Computed values

PBEsol run on Sr2H2ClBr (space group P4mm), pressure: 16 GPa finished: unit cell dimension a = 3.866 angstrom, c-axis lattice parameter = 6.310 angstrom, ρ_calc = 5.152 g/cm^3, ⟨dNN⟩ = 2.486 angstrom, minimum first-shell distance around H = 2.286 angstrom, longest H–X distance (X = first-shell neighbor) = 2.288 angstrom
PBEsol run on Fe2PCl, atomically thin sheet finished: unit cell dimension a = 3.414 angstrom, out-of-plane distance between the outermost atoms = 3.156 angstrom, longest Fe–X distance (X = first-shell neighbor) = 2.414 angstrom
r2SCAN run on Hf2Ti2CN3 (space group Cm) finished: unit cell dimension a = 10.31 angstrom, b-axis lattice constant = 3.129 angstrom, c-axis lattice parameter = 5.425 angstrom, ρ_calc = 9.764 g/cm^3, ⟨dNN⟩ = 2.185 angstrom, conventional unit-cell parameter β = 100.1 deg
PBEsol run on K6ZnS4 (space group P63mc), ε_[11-20] = +0.75%, uniaxial finished: unit cell dimension a = 9.709 angstrom, c-axis lattice parameter = 7.556 angstrom, ρ_calc = 2.294 g/cm^3, ⟨dNN⟩ = 2.794 angstrom, minimum first-shell distance around Zn = 2.397 angstrom, longest Zn–X distance (X = first-shell neighbor) = 2.404 angstrom; vs measured: unstrained K6ZnS4 (P63mc): a = 9.779, c = 7.623 Å (powder X-ray diffraction)
rev-vdW-DF2 run on Sn2Ge2SSe3 (space group Pm), ε_[100] = -1.2%, uniaxial finished: unit cell dimension a = 4.314 angstrom, b-axis lattice constant = 4.035 angstrom, c-axis lattice parameter = 11.39 angstrom, ρ_calc = 5.457 g/cm^3, ⟨dNN⟩ = 2.607 angstrom, minimum first-shell distance around Ge = 2.438 angstrom
PBE run on Ta3Nb2VN6 (space group P-6), ε_[0001] = -0.5%, uniaxial finished: unit cell dimension a = 5.199 angstrom, c-axis lattice parameter = 5.731 angstrom, ρ_calc = 10.69 g/cm^3, ⟨dNN⟩ = 2.075 angstrom, minimum first-shell distance around N = 2.038 angstrom, longest N–X distance (X = first-shell neighbor) = 2.172 angstrom
PBE run on Cu2Al2SbPCl2 (space group C2) finished: unit cell dimension a = 12.43 angstrom, b-axis lattice constant = 5.765 angstrom, c-axis lattice parameter = 6.481 angstrom, ρ_calc = 3.236 g/cm^3, ⟨dNN⟩ = 2.293 angstrom, conventional unit-cell parameter β = 116.6 deg
PBE run on PbNiSn (space group I41/acd) finished: unit cell dimension a = 6.498 angstrom, c-axis lattice parameter = 24.66 angstrom
r2SCAN run on TaW6Mo (space group R-3m) finished: unit cell dimension a = 4.506 angstrom, c-axis lattice parameter = 22.03 angstrom, ρ_calc = 17.74 g/cm^3, ⟨dNN⟩ = 2.732 angstrom, minimum first-shell distance around W = 2.727 angstrom, longest W–X distance (X = first-shell neighbor) = 2.782 angstrom
PBEsol run on Ni4ZnO5 (space group Immm) finished: unit cell dimension a = 2.933 angstrom, b-axis lattice constant = 4.187 angstrom, c-axis lattice parameter = 14.60 angstrom, ρ_calc = 7.040 g/cm^3, ⟨dNN⟩ = 2.054 angstrom, minimum first-shell distance around Ni = 2.039 angstrom
PBEsol run on ScPdZn (space group Cmcm) finished: unit cell dimension a = 4.261 angstrom, b-axis lattice constant = 9.009 angstrom, c-axis lattice parameter = 5.213 angstrom, ρ_calc = 7.195 g/cm^3, ⟨dNN⟩ = 2.662 angstrom; vs measured: a = 4.295, b = 9.077, c = 5.279 Å (single crystal, single-crystal X-ray diffraction, on the paper's own axes)
PBE run on AlIn3PAs3 (space group Pm), pressure: 6 GPa finished: unit cell dimension a = 5.814 angstrom, b-axis lattice constant = 4.127 angstrom, c-axis lattice parameter = 8.248 angstrom, ρ_calc = 5.263 g/cm^3, ⟨dNN⟩ = 2.463 angstrom, minimum first-shell distance around P = 2.333 angstrom
PBEsol run on BaPbPdO3 (space group Imm2), at 2.5 GPa finished: unit cell dimension a = 3.662 angstrom, b-axis lattice constant = 4.021 angstrom, c-axis lattice parameter = 13.00 angstrom, ρ_calc = 8.657 g/cm^3, ⟨dNN⟩ = 2.198 angstrom, Pd-site bond length averaged over the 4 nearest neighbours = 2.024 angstrom
PBEsol run on Ti4CN3 (space group Pm-3m), pressure: 7.5 GPa finished: unit cell dimension a = 4.191 angstrom, ρ_calc = 5.540 g/cm^3, ⟨dNN⟩ = 2.095 angstrom
PBE run on Hf10MnSn7 (space group P-31m) finished: unit cell dimension a = 8.667 angstrom, c-axis lattice parameter = 5.877 angstrom
PBEsol run on Cu2SSe (space group P-6m2), pressure: 4 GPa finished: unit cell dimension a = 3.628 angstrom, c-axis lattice parameter = 5.194 angstrom, ρ_calc = 6.679 g/cm^3, ⟨dNN⟩ = 2.451 angstrom, Cu-site bond length averaged over the 7 nearest neighbours = 2.468 angstrom